DFT results

PBE predicts that the (11-20) surface of 2H-CuGaO2 (P63/mmc) (4.5 Å film) has a VBM depth below vacuum of 4.77 eV. Experimentally, the (110) surface of GaSb (F-43m) has an ionisation energy of 4.91 eV ((110) face). PBEsol+D3(BJ) predicts that zincblende GaSb(110) surface (10.8 Å film) has a VBM depth below vacuum of 4.43 eV. PBE+rVV10L gives the (11-20) surface of Pb4S3Se (R-3m) (10.7 Å film) a VBM depth below vacuum of 4.50 eV. r2SCAN predicts that AlTaO₄(010) surface (Pbcn) (5.6 Å film) has a VBM depth below vacuum of 7.84 eV. HSE03 predicts that In₂AlSb₂As(112̄0) surface (P3m1) (4.4 Å film) has a VBM depth below vacuum of 5.32 eV. PBE gives AgInTe₂(110) surface (I4̄2d) (4.5 Å film) a VBM depth below vacuum of 5.42 eV. PBE gives a 2D form of ordered CdI₁.₅Cl₀.₅ a VBM depth below vacuum of 6.52 eV. When SiO2 (amorphous) is measured, the ionisation energy is 9.4 eV. PW91 gives the (001) face of stishovite (SiO₂) (6.7 Å film) a VBM depth below vacuum of 6.83 eV. PBE+D3(BJ) predicts that ZnSiN₂(112̄0) surface (R3m) (4.5 Å film) has a VBM depth below vacuum of 5.50 eV. In the lab, ZnS (phase not stated) shows an ionisation energy of 7.5 eV. PBE gives the (10-10) surface of wurtzite ZnS (P63mc) (6.6 Å film) a VBM depth below vacuum of 5.95 eV. BLYP+D3(BJ) gives the (100) surface of Zn2CdO3 (Cmc21) (5.1 Å film) a VBM depth below vacuum of 5.94 eV. PBE+D3(BJ) gives a sheet of ZrSnS4 (P2/m) (2 layers) a VBM depth below vacuum of 6.55 eV. PBE predicts that the (11-20) surface of InGaAsSb (R3m) (8.5 Å film) has a VBM depth below vacuum of 4.71 eV. PW91 predicts that Rb₂SnF₆(101̄0) surface (P3̄m1) (10.7 Å film) has a VBM depth below vacuum of 7.29 eV. rev-vdW-DF2 gives ordered Hf₀.₅Ti₀.₅O₂(100) surface (C2/m) (10.0 Å film) a VBM depth below vacuum of 6.24 eV. r2SCAN predicts that the (100) surface of CuBiOTe (P4/nmm) (4.0 Å film) has a VBM depth below vacuum of 3.73 eV. PBE0@PBE gives the (010) surface of Ga5P4As (Cm) (7.9 Å film) a VBM depth below vacuum of 6.03 eV. PBEsol gives the (001) surface of GeSiO4 (P21) (7.0 Å film) a VBM depth below vacuum of 8.06 eV. PBEsol gives theta-Al₂O₃(100) surface (17.4 Å film) a VBM depth below vacuum of 6.89 eV. PBE predicts that ordered Sn₀.₅Ge₀.₅O₂(001) surface (P2₁/c) (5.1 Å film) has a VBM depth below vacuum of 7.37 eV. HSE06@PBE predicts that PbSnSe₂(112̄0) surface (R3̄m) (8.5 Å film) has a VBM depth below vacuum of 4.79 eV. HSE06@PBE gives Ga₃P₂As(100) surface (I4̄m2) (5.8 Å film) a VBM depth below vacuum of 5.59 eV. PBE0@PBE predicts that cubic BAs(110) surface (13.5 Å film) has a VBM depth below vacuum of 5.79 eV. PBE+D3 gives a 2D form of CdI2-type MgI₂ (4 layers) a VBM depth below vacuum of 6.37 eV. r2SCAN+rVV10 gives a 2D form of Mo₃S₄SeTe (Cm) (3 layers) (remark: doubtful) a VBM depth below vacuum of 4.41 eV. LDA predicts that scheelite-type PbWO₄(001) surface (11.6 Å film) has a VBM depth below vacuum of 7.13 eV. SCAN gives a 2D form of MgAl₂H₈ (P3̄m1) (3 layers) a VBM depth below vacuum of 8.13 eV. Measurements on CuInS2 (I-42d) find an ionisation energy of 5.05 eV. PBE+D3 predicts that the (110) face of roquesite (CuInS₂) (5.9 Å film) has a VBM depth below vacuum of 5.21 eV. LDA gives BiSb₃Se₂Te₄(010) surface (Cm) (6.3 Å film) a VBM depth below vacuum of 5.08 eV. revPBE gives ordered AgBr₀.₅I₀.₅(100) surface (C2/m) (6.4 Å film) (remark: doubtful: the cells may differ in a second way, such as a distortion that only some of them made, so their differences needn't come from the stated change) a VBM depth below vacuum of 5.45 eV. HSE06 gives a 2D form of AlN a VBM depth below vacuum of 6.05 eV. HSE06@PBE gives Sr₃P₄(010) surface (Fdd2) (12.9 Å film) a VBM depth below vacuum of 3.60 eV.